DFT results

Formula  Symmetry  Case  experiment  Theory  Volume [Å^3/atom]
hexagonal Os3Ga  P6_3/mmc, hexagonal  -  -  DFT (PBE)  14
Sc7InN8  Cmmm  -  -  PET-MAD-S 1.6 (machine-learned potential)  11
trigonal HfW3Mo2N6  P-3m1, trigonal  at 16 GPa  -  SevenNet-0 (machine-learned potential)  10
CoCuIn2  P-6m2  at 3 GPa  -  DFT (PBEsol)  16
rhombohedral MgGa2As2  R-3m, rhombohedral  -  -  DFT (PBE)  22
rhombohedral GeSn9  R3m, rhombohedral  -  -  MACE-MPA-0 (machine-learned potential)  34
trigonal Ti4Nb2CN5  P-3m1, trigonal  -  -  MACE-MPA-0 (machine-learned potential)  10
orthorhombic PbHfO3  Pbam, orthorhombic  -  volume 13.97 Å³/atom (diffraction)  CHGNet 0.3.0 (machine-learned potential)  14